DFT-PBEsol predicts that the (100) surface plane of tetragonal GeSc$_{2}$Te$_{4}$ (I-4m2) (14.6-Å-thick slab) has a calculated lowest direct band-gap energy E$_{dir}$ of 0.547 eV.
DFT (r2SCAN) gives an ultrathin sheet of monoclinic PbSnO$_{2}$ (P2$_{1}$/m) (layer number N = 1) a calculated lowest direct band-gap energy E$_{dir}$ of 3.088 eV.
DFT-PBEsol gives monoclinic ScInN$_{2}$ (C2/m) a calculated lowest direct band-gap energy E$_{dir}$ of 2.138 eV.
HSE03 gives the (110) surface plane of monoclinic CdBiS$_{2}$Br (C2/m) (7.8-Å-thick slab) a calculated lowest direct band-gap energy E$_{dir}$ of 2.708 eV.
DFT-PBEsol gives a sheet of BiSbS3 (C2/m) (2 layers) a calculated lowest direct band-gap energy E$_{dir}$ of 0.758 eV.
Experimentally, bulk V2O5 (Pmmn) has a smallest direct gap of 2.3 eV (powder, diffuse reflectance). HSEsol predicts that an ultrathin sheet of β-vanadia (N = 2 layers) has a calculated lowest direct band-gap energy E$_{dir}$ of 3.186 eV.
DFT-PBEsol predicts that the (100) surface of Bi2O2Se (I4/mmm) (7.7 Å film) has a calculated lowest direct band-gap energy E$_{dir}$ of 1.557 eV.
Measurements on bulk LiTaO3 (R3c) find a smallest direct gap of 4.9 eV (298 K). HSE06@PBE predicts that the (11-20) surface plane of LiNbO3-type lithium metatantalate (7.7-Å-thick slab) has a calculated lowest direct band-gap energy E$_{dir}$ of 4.947 eV.